C11: theory against experiment

D019 Ti3Al. Experiment gives 183.2 GPa (single crystal, rectangular parallelepiped resonance). Calculations give 197.4 GPa with r2SCAN, -571.4 GPa with PET-OMAD-S (machine-learned potential) and 196.4 GPa with PBEsol.

yttrium gallium garnet (Y3Ga5O12). Experiment gives 290.3 GPa (ultrasonic velocities). Calculations give 251 GPa with PBE, 288 GPa with r2SCAN and 298 GPa with LDA.

CoAl2O4 (Fd-3m). Measurements give 290.5 GPa (single crystal, ultrasonic). Calculations give 294 GPa with r2SCAN+U.

L12 FePd3 (Pm-3m). Measurements give 206 GPa (L12 ordered (Cu3Au type), 80 K). Calculations give 224.6 GPa with PBE, 249 GPa with r2SCAN and 263.4 GPa with PBEsol.